compound, space group, functional, V/N [Å³ per atom], expt.
WOF6, Cm, r2SCAN+U+rVV10, 14.3, -
AcMg2In, Fm-3m, DFT (PBEsol), 26.6, -
TiO(SeO3), Pc, r2SCAN+rVV10, 12.9, -
tetragonal CuBeAuSiTe4, "I-4, No. 82", HSE06+D3, 24.9, -
tetragonal CuHg2AlSe4, "I-42m, No. 121", HSE06 hybrid DFT, 25.5, -
Ba4SbPO, I4mm, r2SCAN+rVV10, 34.0, -
rhombohedral Sc8O7N, "R-3m, No. 166", r2SCAN meta-GGA, 11.0, -
CdF2, P42/mnm, r2SCAN meta-GGA, 15.3, CdF2 (Fm-3m): volume = 13.03 Å³/atom (diffraction)
triclinic Pb2Ti3SnW3O18, "P-1, No. 2", r2SCAN meta-GGA, 12.4, -
Ba3ReN4H, I4/mcm, r2SCAN meta-GGA, 18.3, -
hexagonal Lu2PSe, "P6_3/mmc, No. 194", r2SCAN+rVV10, 21.5, -
rhombohedral Sr4Ga8Ge15, "R3, No. 146", r2SCAN+rVV10, 22.5, -
orthorhombic Mg2TaN3, "Cmc2_1, No. 36", r2SCAN meta-GGA, 13.2, -
cubic MgNb6In, "Pm-3, No. 200", r2SCAN meta-GGA, 18.5, -
monoclinic CsMn2FeO6, "C2/m, No. 12", r2SCAN+U, 15.7, -
cubic Mg6CoO8, "Fm-3m, No. 225", r2SCAN+U, 9.7, -
orthorhombic Cs4TeCl2, "Cmmm, No. 65", r2SCAN+rVV10, 48.6, -
AgBi4Cu3O4Se4, P-42m, r2SCAN+rVV10, 17.5, -
tetragonal Al2TeSe4, "I4/m, No. 87", HSE06+D3, 24.0, -
Ti2TaRe3, P-3m1, r2SCAN meta-GGA, 15.4, -
rhombohedral TiSnO3, "R3m, No. 160", HSE06 hybrid DFT, 12.6, -
rhombohedral KTmSe2, "R-3m, No. 166", r2SCAN+rVV10, 27.6, -
trigonal Sc4In2O9, "P-3c1, No. 165", r2SCAN meta-GGA, 12.1, -
rock-salt aluminum nitride, -, HSE06 hybrid DFT, 8.2, AlN (P63mc): volume = 10.43 Å³/atom (diffraction)
orthorhombic CsLa2Ag3Te5, "Cmcm, No. 63", r2SCAN+rVV10, 32.8, -
Ba2AgF8, Immm, r2SCAN meta-GGA, 15.3, -
monoclinic PaTa2B3O12, "C2/c, No. 15", r2SCAN meta-GGA, 9.5, -
monoclinic SbAsSe3, "P2_1/c, No. 14", r2SCAN meta-GGA, 29.8, -
trigonal Pb4MgSeS4, "P3m1, No. 156", r2SCAN+rVV10, 26.7, -
hexagonal ZrTi, "P-6m2, No. 187", r2SCAN meta-GGA, 20.5, -
monoclinic YAsO3, "P2_1/c, No. 14", r2SCAN+rVV10, 12.7, -
tetragonal BaLaRe2N6, "P4/mmm, No. 123", r2SCAN meta-GGA, 12.5, -